When Al4 As3 In2 P3 (P3m1) (+2% (0001) biaxial strain) is calculated with GFN1-xTB (tight binding), the volume is 23.8 Å³/atom.

When As2 La6 P1 Sb3 (C2/m) is calculated with GGA-PBEsol, the volume is 30.6 Å³/atom.

We ran GGA-PBEsol on Ga1 N4 Sc3 (Pmmn) and found that its volume is 10.7 Å³/atom.

We ran GGA-PBEsol on Al1 Ca1 Ga3 O7 (P1) and found that its volume is 13.2 Å³/atom.

We ran GGA-PBEsol on O2 Sc6 Se3 Te1 (C2/m) and found that its volume is 17.4 Å³/atom.

When B1 Ga1 N2 (P4̄m2) is calculated with LDA, the volume is 8.4 Å³/atom.

When zircon-type LuAsO₄ is calculated with GGA-PBEsol, the volume is 12.7 Å³/atom. In the lab, it shows a volume of 12.53 Å³/atom (diffraction).

When CaAuLi (Imm2) (at 1.5 GPa) is calculated with BEEF-vdW, the volume is 22.3 Å³/atom.

We ran PET-OMat-S (machine-learned potential) on Ga1 Hf4 In1 (C2/m) and found that its volume is 21.0 Å³/atom.

We ran MACE-MPA-0 (machine-learned potential) on Ga1 In3 P3 Sb1 (R3m) and found that its volume is 27.3 Å³/atom.

When B7 Bi3 P2 Sb2 (R3m) (pressure: 2.5 GPa) is calculated with Hartree-Fock, the volume is 17.2 Å³/atom.

When Cd1 S2 Zn1 (P4̄m2) is calculated with MS1, the volume is 22.6 Å³/atom.

When Al1 Ga1 In3 N5 (R3m) is calculated with B3LYP, the volume is 14.0 Å³/atom.

We ran GGA-PBEsol on Al3 As1 In4 P6 (Cm) and found that its volume is 23.4 Å³/atom.

When Ca1 Mn2 O8 (P3̄m1) is calculated with LDA, the volume is 13.3 Å³/atom.

When Al1 In3 P3 Sb1 (R3m) is calculated with GGA-PBEsol, the volume is 26.2 Å³/atom.